First-principles data

r2SCAN+rVV10 predicts that the UCo₃Si₂(010) surface [C2/m] has a work function of 4.05 eV.
r2SCAN meta-GGA predicts that LiHf₃N₄ [Pm3̄m] has a bulk modulus B of 256 GPa.
r2SCAN meta-GGA predicts that L12 Mn₃Sb has a net spin moment of 0.79 μB/atom.
r2SCAN+rVV10 gives the Sc₂PtSi(110) surface [Amm2] an E_surf of 1.57 J m⁻².
r2SCAN meta-GGA predicts that Sc₁₆Mg₃₂Cu₁₆N [P4/mmm] (NSP calculation) has a mass density of 3.36 g/cm3, an E_coh per atom of 3.01 eV per atom and a N(EF) of 0.682 per eV per atom.
r2SCAN+U gives KV₄O₉ [Pc] a bulk modulus B of 34 GPa.
r2SCAN meta-GGA predicts that SrCu₃Al₅ [Cmcm] has a current spin polarisation (positive for majority spin) of 0.00 %, a minimum plasma energy ħω_p over all directions of 3.60 eV, an ωp (maximum over directions) of 5.34 eV, a resistivity × mean free path (ρλ) of 17.7 10⁻¹⁶ Ω m², a ρ0λ along the optimal transport axis of 12.6 10⁻¹⁶ Ω m² and a (ρλ)_max (worst axis) of 23.6 10⁻¹⁶ Ω m².
r2SCAN meta-GGA predicts that the Sb₃AsSe₆(0001) surface [R3] (remark: may be polar) has an E_surf of 0.17 J m⁻².
r2SCAN meta-GGA gives the Mn₂CoB₂(131) surface [Cmmm] a work function of 4.22 eV.
Experiment gives ZnAs2 (P21/c) a formation enthalpy of -73.61 kJ/mol (emf of a molten-salt cell). r2SCAN meta-GGA gives ZnAs₂ (zinc diarsenide) [P4₃2₁2] an E_form of -0.22 eV per atom.
r2SCAN meta-GGA gives Tm2N [R-3m] a rigidity modulus of 43 GPa and a Young's modulus of 110 GPa.
HSE06 hybrid DFT predicts that Li₂TeCl₆ [P3̄1m] has a calculated band gap of 3.30 eV.
RPBE gives the U₂C₂Se(100) surface [C2/c] a DFT-RPBE adsorption energy E_ads of H of -0.43 eV, a CH₃ adsorption energy (RPBE) of 0.63 eV and an E_ads(H) − E_ads(CH₃) (RPBE) of -1.06 eV.
r2SCAN meta-GGA gives ordered TiGe₀.₇₅Si₀.₂₅ [P2₁/m] a net spin moment of 0.00 μB/atom.
DD-r2SCANH with spin-orbit coupling predicts that Sc₂GeS₄ [Pnma] has an offset of the lowest direct gap above the band gap computed with DD-r²SCANH of 0.11 eV.
r2SCAN+rVV10 predicts that SbO(PO₄) [C2/c] has a mass density of 4.49 g/cm3, an energy relative to competing phases of -106 meV atom⁻¹ and an E_coh per atom of 4.93 eV per atom.
r2SCAN+rVV10 predicts that ScAu₂ [I4/mmm] has a rigidity modulus of 54 GPa and a Young's modulus of 145 GPa.
r2SCAN+rVV10 predicts that Al₂CS [I4̄2d] has a mass density of 2.69 g/cm3, an energy relative to competing phases of -24 meV atom⁻¹ and an E_coh per atom of 5.29 eV per atom.
r2SCAN+rVV10 predicts that Sr8AuBi5 [I-4] has a mass density of 6.35 g/cm3, an energy relative to competing phases of 26 meV atom⁻¹ and an E_coh per atom of 3.37 eV per atom.
In experiments on NbSn2 (Fddd), the volume is 22.12 Å³/atom (diffraction). r2SCAN meta-GGA predicts that NbSn₂ [Fddd] has an atomic volume of 22.5 A^3/atom.
r2SCAN meta-GGA predicts that SrCu₉Si₄ [I4/mcm] (remark: −0.52 eV on another face) has a DFT-r2SCAN adsorption energy of atomic hydrogen of -0.26 eV.
r2SCAN meta-GGA predicts that the Au₄Sb₂O₅(001) surface [Pnna] has an E_surf of 0.37 J m⁻².
r2SCAN+rVV10 gives Hg₂ZnTe₃ [Cc] a mass density of 7.28 g/cm3, an energy relative to competing phases of 5 meV atom⁻¹ and an E_coh per atom of 2.06 eV per atom.
r2SCAN meta-GGA gives the LiMg₂₄Ni₇O₃₂(110) surface [P4/mmm] an E_surf of 2.03 J m⁻².